formula & symmetry & system & theory & remark & result & experiment \\
\hline
CsAlSe₂ & No. 15 & - & evGW@r²SCAN & - & calculated lowest direct bandgap 5.156 eV & - \\
NbMo₂ & No. 227 & - & DFT (PBEsol) & - & direction-averaged Drude plasma frequency 3.616 eV; direction-averaged resistivity scaling figure of merit (ρ_0λ) 8.697 10⁻¹⁶ Ω m²; polycrystalline Poisson's ratio ν (Hill average) 0.420; v_L (polycrystal) 5.556 km s⁻¹; transverse wave speed c_T in a polycrystalline solid 2.064 km s⁻¹; θ_D from the mean sound velocity 272.7 K & - \\
AgInSb2 & Pmm2 & - & WC & - & density of states within about 0.2 eV of the Fermi energy 0.508 states/eV per atom; mean magnitude of the group velocity on the Fermi surface 7.756 10⁵ m/s & - \\
Ta₄Mo & No. 166 & - & SCAN+rVV10 & - & density of states within about 0.2 eV of the Fermi energy 1.004 states/eV per atom & - \\
chalcopyrite CuInS₂ & No. 122 & +1% equibiaxial strain in (001) & PET-MAD-S 1.6 (machine-learned potential) & without LO-TO splitting & top zone-centre optical mode 311 1/cm & unstrained CuInS2 (I-42d): highest zone-centre phonon 328 cm⁻¹ (infrared spectroscopy) \\
Mg2BN2Br & C2/c & - & HSE06 hybrid DFT & - & calculated lowest direct bandgap 5.099 eV & - \\
rhombohedral Ni₃C & - & +2% equibiaxial strain in (101̄0) & HSE06 hybrid DFT & without LO-TO splitting & top zone-centre optical mode 691 1/cm & - \\
Lu₂In₂S & No. 166 & constrained to the Sc₂In₂S lattice & vdW-DF2 & - & density of states within about 0.2 eV of the Fermi energy 0.580 states/eV per atom & - \\
Al2In2NP3 & Cm & - & HSE06 hybrid DFT & doubtful: it includes the strain energy of another functional's geometry & formation energy referenced to the Cm phases of In₄NP₃ and Al₄NP₃ 54.41 meV/atom & - \\
Zn3InAlS6 & R3 & - & PET-OMat-S (machine-learned potential) & - & ΔH_f -0.81 eV/atom & - \\
Y₂SiS & No. 123 & - & r²SCAN+SOC & - & density of states within about 0.2 eV of the Fermi energy 0.166 states/eV per atom; mean magnitude of the group velocity on the Fermi surface 5.981 10⁵ m/s & - \\
SiSSe & No. 65 & - & DFT-LDA & - & average volume per atom 23.2 Å³/atom & - \\
ZrPtSn & No. 189 & - & HSE06 hybrid DFT & - & lowest zone-centre optic mode frequency (negative when imaginary) -61.91 1/cm & - \\
Hf₂ZrGa₃Al₆ & No. 69 & - & HISS+SOC & - & average volume per atom 17.1 Å³/atom & - \\
K₂TiO₃ & No. 44 & - & revM06 & - & calculated lowest direct bandgap 7.066 eV & - \\
SnGe₃Si₆ & No. 44 & - & r2SCAN meta-GGA & - & ΔH_f 0.05 eV/atom & - \\